DFT results

Co substituting for Zn in chalcopyrite ZnSnAs2 [I-42d] (1 in 10) was studied in HSE12s, where its calculated widest gap near the Fermi level equals 0.839 eV, its calculated gap between filled and empty levels equals 0.839 eV, its net spin moment of the cell equals 3 μB and its largest spin moment on one atom equals 2.548 μB. Measurements on undoped ZnSnAs2 (I-42d) find a band gap of 0.75 eV. Within DFT-HSE06, a lanthanum atom occupying a tantalum lattice site in M-YTaO4 (sublattice concentration 1/8) is found to have a calculated widest gap near the Fermi level of 3.252 eV, a calculated gap between filled and empty levels of 2.149 eV, a net spin moment of the cell of 2 μB and a largest spin moment on one atom of 0.633 μB. Experiment gives undoped YTaO4 (C2/c) an optical gap of 5.0 eV (single crystal, absorption edge from Tauc plots of polarized transmittance). A phosphorus atom occupying a sulfur lattice site in HgGe2S2 [R-3m] (sublattice concentration 1/14) was studied in DFT-HSE06, where its calculated widest gap near the Fermi level equals 0.374 eV and its calculated gap between filled and empty levels equals 0.000 eV. Within r2SCAN0, an aluminum atom occupying an indium lattice site in Sc3InGaN5 [Imm2] (sublattice concentration 1/5) (remark: doubtful: the cell isn't fully relaxed) is found to have a calculated widest gap near the Fermi level of 3.136 eV and a calculated gap between filled and empty levels of 3.136 eV. Mg25Mn2Se27 [Imm2] (dopants on nearby sites) was studied in DFT-r2SCAN, where its calculated widest gap near the Fermi level equals 2.601 eV and its calculated gap between filled and empty levels equals 2.601 eV. Sb substituting for Zn (site 4 of 5) in MgHg2Zn5S8 [P3m1] (1 in 15) was studied in TM, where its calculated widest gap near the Fermi level equals 0.742 eV and its calculated gap between filled and empty levels equals 0.029 eV. Within DFT-HSE06, Rb3FeO3 [C2/m] is found to have a calculated widest gap near the Fermi level of 3.431 eV, a calculated gap between filled and empty levels of 3.431 eV and a largest spin moment on one atom of 3.848 μB. A neutral Au vacancy in CsRbAuP [Amm2] (32-atom cell) was studied in DFT (LDA) (remark: doubtful: the moment doesn't fit the electron count, so bands are partly filled on this k-mesh), where its calculated widest gap near the Fermi level equals 0.608 eV and its calculated gap between filled and empty levels equals 0.000 eV. A silicon atom occupying an aluminum lattice site (site 3 of 3) in GaAl6N7 [Imm2] (doped with 16.7% silicon) was studied in DFT-HSE06, where its calculated widest gap near the Fermi level equals 3.797 eV and its calculated gap between filled and empty levels equals 0.000 eV. A neutral phosphorus-on-gallium antisite (site 2 of 4) in Ga4Al4P5As3 [Pmm2] (simulation box of 32 atoms) was studied in r2SCANh (remark: doubtful), where its calculated widest gap near the Fermi level equals 0.745 eV and its net spin moment of the cell equals 0.000 μB. A zinc atom occupying a germanium lattice site (site 1 of 2) in GeS2 [Fdd2] (sublattice concentration 1/12) was studied in DD-RSH-CAM, where its calculated widest gap near the Fermi level equals 3.744 eV and its calculated gap between filled and empty levels equals 3.744 eV. Measurements on undoped GeS2 (amorphous) find an optical gap of 3.07 eV. 4H-Ge [P63/mmc] was studied in DFT-HSE06, where its calculated widest gap near the Fermi level equals 0.709 eV and its calculated gap between filled and empty levels equals 0.709 eV. Within GW (G0W0@r2SCAN), an antimony atom occupying a bismuth lattice site in BiSF [Pnma] (sublattice concentration 1/8) is found to have a calculated widest gap near the Fermi level of 2.647 eV and a calculated gap between filled and empty levels of 2.647 eV. A fluorine atom occupying an oxygen lattice site in NaBa2O6I [I4/mmm] (sublattice concentration 1/18) was studied in DFT-HSE06, where its calculated widest gap near the Fermi level equals 1.552 eV, its calculated gap between filled and empty levels equals 1.517 eV, its net spin moment of the cell equals 1 μB and its largest spin moment on one atom equals 0.217 μB. InGa4Al3N8 [P3m1] was studied in DFT-HSE06, where its calculated widest gap near the Fermi level equals 2.287 eV and its calculated gap between filled and empty levels equals 2.287 eV. GaAlBP3 [P3m1] was studied in r2SCAN+D3(BJ)-ATM, where its calculated widest gap near the Fermi level equals 0.774 eV and its calculated gap between filled and empty levels equals 0.774 eV. Within DFT-HSE06, AgAuS2 [P21/c] is found to have a calculated widest gap near the Fermi level of 0.872 eV and a calculated gap between filled and empty levels of 0.872 eV. SnZrO3 [R-3] was studied in optB86b-vdW, where its calculated widest gap near the Fermi level equals 2.103 eV and its calculated gap between filled and empty levels equals 2.103 eV. A neutral missing sulfur atom in ordered SnS0.5Se0.5 [R3m] (simulation box of 28 atoms) was studied in DFT-HSE06, where its calculated widest gap near the Fermi level equals 0.283 eV and its calculated gap between filled and empty levels equals 0.251 eV. Within DD-r2SCANH, Cs3Li3As2 [R-3m] is found to have a calculated widest gap near the Fermi level of 2.314 eV and a calculated gap between filled and empty levels of 2.314 eV. A lanthanum atom occupying a barium lattice site in Ba3Cr2S6 [R-3c] (sublattice concentration 1/12) was studied in HISS (remark: not the ground state), where its calculated widest gap near the Fermi level equals 2.117 eV, its calculated gap between filled and empty levels equals 2.117 eV, its net spin moment of the cell equals 25 μB and its largest spin moment on one atom equals 3.626 μB. Mg4Zn4S7Se [Pm] was studied in r2SCAN+D3(BJ), where its calculated widest gap near the Fermi level equals 2.704 eV and its calculated gap between filled and empty levels equals 2.704 eV. Within DFT-HSE06, InAl2P2Sb [Cm] is found to have a calculated widest gap near the Fermi level of 1.741 eV and a calculated gap between filled and empty levels of 1.741 eV. Within HSE06+D3(BJ), an iodine atom occupying a sulfur lattice site (next to 3 Zr) in HfZrSSe3 [P3m1] (sublattice concentration 1/6) (remark: doubtful) is found to have a calculated widest gap near the Fermi level of 0.591 eV, a net spin moment of the cell of 0.500 μB and a largest spin moment on one atom of 0.108 μB. Within DFT-HSE06, a neutral missing arsenic atom in Al4PAsSb2 [I-4] (simulation box of 40 atoms) is found to have a calculated widest gap near the Fermi level of 0.485 eV, a calculated gap between filled and empty levels of 0.185 eV, a net spin moment of the cell of 1 μB and a largest spin moment on one atom of 0.059 μB. Within DFT-HSE06, an antimony atom occupying a tellurium lattice site (site 1 of 3) in Zn7S4Te3 [R3m] (sublattice concentration 1/9) is found to have a calculated widest gap near the Fermi level of 0.665 eV and a calculated gap between filled and empty levels of 0.000 eV. Within r2SCAN+D3(BJ)+SOC, NbS3-I [P-1] is found to have a calculated widest gap near the Fermi level of 0.493 eV and a calculated gap between filled and empty levels of 0.493 eV. When it is measured, the band gap is 1.0 eV (photoconduction edge). Within PBEsol+D3(BJ), Cd substituting for Hg in MgHgSi2P4 [I-4] (1 in 5) is found to have a calculated widest gap near the Fermi level of 1.441 eV and a calculated gap between filled and empty levels of 1.441 eV. A cadmium atom occupying a gold lattice site in K3Au3As2 [R-3m] (sublattice concentration 1/12) was studied in DFT-HSE06, where its calculated widest gap near the Fermi level equals 1.482 eV and its calculated gap between filled and empty levels equals 0.000 eV. cubic WO3 was studied in vdW-DF, where its calculated widest gap near the Fermi level equals 0.547 eV and its calculated gap between filled and empty levels equals 0.547 eV. Measurements on WO3 (P21/c) find a band gap of 2.7 eV (n-type). Se substituting for Br in WCl3Br [C2/m] (1 in 6) was studied in HISS (remark: doubtful), where its calculated widest gap near the Fermi level equals 1.218 eV and its net spin moment of the cell equals 1 μB. A tin atom occupying a phosphorus lattice site (site 2 of 2) in CsSiP2O7F [P21] (sublattice concentration 1/8) was studied in DD-RSH-CAM (remark: doubtful), where its calculated widest gap near the Fermi level equals 6.548 eV.